Calculated properties

[PBEsol] Na2FBr (P4/mmm): volume = 21 A^3/atom
[PBE+D3(BJ)] tin oxide SnO (Pmn21): volume = 19 A^3/atom [experimental value: SnO (P4/nmm): volume 18.13 Å³/atom (296 K, diffraction)]